Computed values

Within r2SCAN+D3(BJ), Cl substituting for S in Sb2SSe2 (R3m) (1 in 7) is found to have a lattice constant a of 4.031 Å.

A Ga atom occupying an In lattice site in InAl4Te7 (#31) (1/4 substitution) was studied in r2SCAN, where its lattice constant a equals 17.27 Å, its unit cell dimension b equals 7.079 Å, its lattice parameter c equals 6.941 Å, its average distance from the impurity site to the 7 nearest atoms equals 3.579 Å and its per-atom volume change ΔV/V0 equals -0.116 %.

Within r2SCAN, a Co atom occupying a Pd lattice site in MgPd2Cu (#123) (1/16 substitution) is found to have a lattice constant a of 4.071 Å, a lattice parameter c of 3.431 Å, an average distance from the impurity site to the 14 nearest atoms of 2.819 Å and a per-atom volume change ΔV/V0 of 0.098 %.

In the lab, PdTe (P63/mmc) shows a = 4.152, c = 5.671 Å (NiAs-type hexagonal, powder X-ray diffraction) and a density of 9.18 g/cm³ (kotulskite, nickeline type). kotulskite (PdTe) (P63/mmc) was studied in r2SCAN, where its lattice constant a equals 4.185 Å, its lattice parameter c equals 5.735 Å, its mass density equals 8.935 g cm⁻³, its average distance from each atom to its closest neighbor equals 2.810 Å and its avg. distance from Te to its 6 NNs equals 2.810 Å.

Within r2SCAN, a La atom occupying a Sr lattice site (13-fold site) in ordered Ba0.5Sr1.5Zn (#99) (1/12 substitution) is found to have a lattice constant a of 3.978 Å, a lattice parameter c of 14.55 Å, an average distance from the impurity site to the 13 nearest atoms of 3.839 Å and a per-atom volume change ΔV/V0 of -1.361 %.

Experiment gives TaNi2Ga (Fm-3m) a = 5.933 Å (diffraction). L21 TaNi2Ga was studied in r2SCAN, where its lattice constant a equals 5.922 Å, its mass density equals 11.77 g cm⁻³, its average distance from each atom to its closest neighbor equals 2.564 Å and its shortest nearest-neighbor distance equals 2.564 Å.

A Cr atom occupying a Li lattice site (3-fold site) in anticotunnite Li2O (1/32 substitution) was studied in HSE06, where its lattice constant a equals 5.139 Å, its unit cell dimension b equals 3.123 Å, its lattice parameter c equals 5.829 Å, its average distance from the impurity site to the 3 nearest atoms equals 2.177 Å and its per-atom volume change ΔV/V0 equals 3.417 %.

A Zr atom occupying a Sn lattice site in chalcopyrite ZnSnAs2 (#122) (1/8 substitution) was studied in r2SCAN, where its lattice constant a equals 5.871 Å, its lattice parameter c equals 11.76 Å, its average distance from the impurity site to the 4 nearest atoms equals 2.611 Å and its per-atom volume change ΔV/V0 equals 0.145 %.

A Hg atom occupying a B lattice site in Mg3BN3 (#123) (1/8 substitution) was studied in r2SCAN, where its lattice constant a equals 3.079 Å, its lattice parameter c equals 8.061 Å, its average distance from the impurity site to the 2 nearest atoms equals 1.974 Å and its per-atom volume change ΔV/V0 equals 2.361 %.

A Cl atom occupying an O lattice site (site 1 of 2) in NaCoNi2O6 (#12) (1/30 substitution) was studied in HSE06, where its lattice constant a equals 4.814 Å, its unit cell dimension b equals 8.340 Å, its lattice parameter c equals 6.013 Å, its average distance from the impurity site to the 3 nearest atoms equals 2.345 Å and its per-atom volume change ΔV/V0 equals 1.894 %.

ScInTe2 (R3m) was studied in r2SCAN, where its lattice constant a equals 4.196 Å and its lattice parameter c equals 24.50 Å.

When KHO (P21/c) is measured, a = 5.947 Å (77 K, neutron powder diffraction, on the paper's own axes). When KHO (α, P21/m) is measured, the density is 2.12 g/cm³ (298 K). Within r2SCAN, KHO (P21/c) is found to have a lattice constant a of 5.605 Å, a unit cell dimension b of 3.966 Å, a lattice parameter c of 7.843 Å, a mass density of 2.286 g cm⁻³, an average distance from each atom to its closest neighbor of 1.538 Å and an angle between the a and c axes of the conventional cell of 110.8 degrees.

Within r2SCAN, a Si atom occupying a Ga lattice site (4-fold site) in SrRh2Ga2 (#67) (1/12 substitution) is found to have a lattice constant a of 6.167 Å, a unit cell dimension b of 6.168 Å, a lattice parameter c of 9.940 Å, an average distance from the impurity site to the 4 nearest atoms of 2.362 Å and a per-atom volume change ΔV/V0 of -0.451 %.

Within r2SCAN, a Hg atom occupying an Al lattice site in Ca2AlGeP (#11) (with 25% mercury) is found to have a lattice constant a of 6.758 Å, a unit cell dimension b of 4.201 Å, a lattice parameter c of 8.575 Å, an average distance from the impurity site to the 4 nearest atoms of 2.729 Å and a per-atom volume change ΔV/V0 of 2.164 %.

Experiment gives ZrAl3 (I4/mmm) a = 4.01, c = 17.3 Å (D0_23) and a density of 4.1 g/cm³ (tetragonal). Within r2SCAN, D023 ZrAl3 (I4/mmm) is found to have a lattice constant a of 3.998 Å, a lattice parameter c of 17.22 Å, a mass density of 4.155 g cm⁻³, an average distance from each atom to its closest neighbor of 2.828 Å and a shortest nearest-neighbor distance of 2.827 Å.

Sr2RuGa3 (#194) was studied in r2SCAN, where its lattice constant a equals 5.837 Å, its lattice parameter c equals 8.781 Å, its mass density equals 6.222 g cm⁻³, its average distance from each atom to its closest neighbor equals 2.828 Å and its shortest nearest-neighbor distance equals 2.627 Å.

Within r2SCAN, an In atom occupying a Ge lattice site (4-fold site) in titanite-type CaGe2O5 (#15) (1/8 substitution) is found to have a lattice constant a of 6.637 Å, a unit cell dimension b of 8.905 Å, a lattice parameter c of 7.037 Å, an average distance from the impurity site to the 4 nearest atoms of 2.005 Å and a per-atom volume change ΔV/V0 of 3.737 %.

A Sb atom occupying a Ge lattice site in A15 Mo3Ge (1/8 substitution) was studied in r2SCAN, where its lattice constant a equals 4.955 Å, its average distance from the impurity site to the 12 nearest atoms equals 2.821 Å and its per-atom volume change ΔV/V0 equals 1.269 %.

When In2O3 (R-3c) is measured, a = 5.487, c = 14.51 Å (α, corundum). Within r2SCAN, corundum-type In2O3 (#167) is found to have a lattice constant a of 5.508 Å and a lattice parameter c of 14.56 Å.

A Hf atom occupying a Ta lattice site in ordered Ta0.25Nb0.75W0.75Mo0.25 (#160) (1/4 substitution) was studied in r2SCAN, where its lattice constant a equals 4.562 Å, its lattice parameter c equals 22.44 Å, its average distance from the impurity site to the 14 nearest atoms equals 3.008 Å and its per-atom volume change ΔV/V0 equals 0.520 %.

GaAlO3 (#8) was studied in HSE06, where its lattice constant a equals 15.96 Å, its unit cell dimension b equals 3.068 Å and its lattice parameter c equals 6.129 Å.

Within HSE06, a Pb atom occupying an Al lattice site in paraelectric BaAl2O4 (with 25% lead) is found to have a lattice constant a of 5.466 Å, a lattice parameter c of 8.749 Å, an average distance from the impurity site to the 4 nearest atoms of 2.172 Å and a per-atom volume change ΔV/V0 of 8.540 %.

A Ge atom occupying a Si lattice site (site 4 of 4) in ordered Zr0.5Ti0.5PdSi2 (#6) (with 6.25% germanium) was studied in r2SCAN, where its lattice constant a equals 4.860 Å, its unit cell dimension b equals 3.702 Å, its lattice parameter c equals 7.021 Å, its average distance from the impurity site to the 9 nearest atoms equals 2.720 Å and its per-atom volume change ΔV/V0 equals 0.761 %.

Within r2SCAN, Nb3W4Mo (P4mm) is found to have a lattice constant a of 3.199 Å, a lattice parameter c of 12.95 Å, a mass density of 13.91 g cm⁻³, an average distance from each atom to its closest neighbor of 2.770 Å and a shortest nearest-neighbor distance of 2.747 Å.